Computed values

crystal, space group, system, theory, remark, result, observed
ordered CdS0.5Se0.5, #156, "(11-20) surface, 8.4 Å film", PET-MAD-S 1.6 (machine-learned potential), -, surface energy 0.35 J/m², -
CuInNi2, #187, -, PBEsol, -, calculated band gap 0.00 eV, -
chromium thiobromide, -, free-standing 2D crystal, HSE03, -, calculated band gap 1.56 eV, -
Ga5As4Sb, Imm2, "(010) surface, 10.2 Å film", PBE, -, electron affinity 4.18 eV, -
BrPTi, #59, "free-standing 2D crystal, 2 layers", PBE+D3(BJ), -, work function 5.48 eV, -
ordered Ge0.4Si0.6, #8, "neutral Li in an interstitial position, 30-atom cell", PBE, -, calculated widest gap near the Fermi level 0.640 eV; calculated gap between filled and empty levels 0.000 eV, -
ThCr2Si2-type Co2ScSi2, -, "(100) surface, 7.5 Å film", PBE, doubtful: it includes the strain energy of another functional's geometry, surface energy 2.30 J/m², -
6H-plumbous iodide, -, "S dopant on an I site (site 3 of 6), 1 in 24", r²SCAN+rVV10, -, net spin moment of the cell 1 μB; largest spin moment on one atom 0.272 μB, -
PtSeTe, P-3m1, -, rev-vdW-DF2, doubtful, density of states within about 0.4 eV of the Fermi level 0.349 states/eV per atom, -
NiWO4, P2/c, -, PBE, -, largest spin moment on one atom 1.583 μB, "ordered moment = 2.25 μB (for Ni, by neutron diffraction, on a single crystal)"
ordered AlSb0.75As0.25, #215, -, PET-OMat-S+D3(BJ) (machine-learned potential), -, volume 27.5 Å³ per atom, -
ordered W0.5Mo1.5N, #44, "(100) surface, 4.2 Å film", PBE, -, density of states within about 0.2 eV of the Fermi level 0.909 states/eV per atom, -